Within DFT (r2SCAN), RuNi (R3̄m, no. 166) (remark: without LO-TO splitting) is found to have an ω_max(Γ) of 237 cm^-1. rock salt magnesium selenide was studied in PBEsol on HSE06 bands with spin–orbit coupling, where its orientation-averaged electron mobility at 300 K equals 145.7 cm² V⁻¹ s⁻¹ and its orientation-averaged mobility of holes at 300 K equals 23.80 cm² V⁻¹ s⁻¹. Within PBEsol+D3, rock salt calcium monoselenide (Fm3̄m, no. 225) (under an applied pressure of 4 GPa) is found to have an average volume per atom of 23.4 Å³/atom. 2H-MoSSe (P6₃mc, no. 186) (+2% equibiaxial strain in (0001)) was studied in rev-vdW-DF2, where its strain perpendicular to the (0001) plane equals -0.864 %. Within revPBE, LaZn (Pm3̄m, no. 221) is found to have an average DOS within approximately ±0.2 eV of the Fermi level of 1.047 states/eV per atom and an average band velocity magnitude at EF of 3.992 10⁵ m/s. Within PET-OMAD-S (machine-learned potential), ordered Sc₀.₅In₀.₅N (P3m1, no. 156) is found to have an average volume per atom of 14.8 Å³/atom. In the lab, unstrained TiSi2 (Fddd) shows a resistivity of 15 μΩ cm (bulk). Within DFT (PBEsol), C54 titanium disilicide (-2% equibiaxial strain in (001)) is found to have an electron-phonon resistivity at 300 K of 9.7 micro-ohm cm. Measurements on ZnO (P63mc) find a Young's modulus of 125 GPa (ceramic, approximate, extrapolated to zero porosity, ultrasonic velocity). Measurements on ZnO (hexagonal, point group 6mm, P63mc) find a longitudinal speed of sound of 6400 m/s, or 6.4 km/s (single crystal, extensional mode). Measurements on ZnO (wurtzite, P63mc) find a Poisson's ratio of 0.357 (single crystal, 293 K, Hill average from single-crystal constants, ultrasonic pulse). Measurements on ZnO (zincite, P63mc) find a shear modulus of 44.2 GPa (polycrystal, 298 K, 99% dense, ultrasonic interferometry). ZnO (F-43m) was studied in DFT (PBEsol), where its Hill shear modulus equals 38.88 GPa, its E_Hill equals 107.2 GPa, its relative energy vs. the wurtzite polymorph equals 6.99 meV atom⁻¹, its polycrystalline Poisson's ratio ν (Hill average) equals 0.378 and its polycrystalline P-wave velocity equals 5.886 km s⁻¹. Measurements on BaF2 (Fm-3m) find a volume of 19.86 Å³/atom (diffraction). Within DFT (PBE), fluorite-type barium difluoride is found to have an average volume per atom of 20.5 Å³/atom. AlB2-type tantalum diboride (P6/mmm, no. 191) (under an applied pressure of 9 GPa) was studied in PET-OMAD-S (machine-learned potential) (remark: without LO-TO splitting), where its ω_max(Γ) equals 818 cm^-1. Within DFT (r2SCAN), Na₂Zn (I4/mcm, no. 140) is found to have a c-axis resistivity scaling figure of merit (ρ0λ) of 9.567 10⁻¹⁶ Ω m². Within DFT (PBEsol), Ba₂AlGaSi₂H₂ (Cm, no. 8) is found to have an average volume per atom of 20.1 Å³/atom. Within PBE+D3(BJ), In₃Sn (I4/mmm, no. 139) is found to have a formation enthalpy of 0.00 eV/atom. Within DFT (PBEsol), delafossite copper indium oxide (remark: doubtful) is found to have a hole eff. mass (directional harmonic avg.) of 3.215 m_0. In the lab, Ca3BN3 (P4/mmm) shows a volume of 14.78 Å³/atom (diffraction). Ca₃BN₃ (P4/mmm, no. 123) was studied in DFT (PBEsol), where its average volume per atom equals 14.3 Å³/atom. rhombohedral lanthanum oxide fluoride was studied in DFT (PBE), where its calculated Eg^dir equals 4.438 eV.